Calculated properties

Ga₄PAsSb₂ (space group #25) | HSE06 | computed Eg: 0.90 eV
wolframite-type MgWO4 (space group P2/c), -1% biaxial strain in the (001) plane | HSE06 | computed minimum direct band gap: 5.062 eV | strain-induced change in total energy: 1.868 meV/atom | average in-plane stress (σxx + σyy)/2 (tensile > 0): -2.764 GPa; vs measured: unstrained MgWO4 (wolframite, monoclinic, P2/c): band gap 4.06 eV
zinc silicon nitride (space group #160), at 9 GPa | CAM-B3LYP | cell volume per atom: 10.1 Å³ per atom
LiLa₂CuO₂Se₂ (space group #115) | PBEsol | electron band mass: 0.46 m_e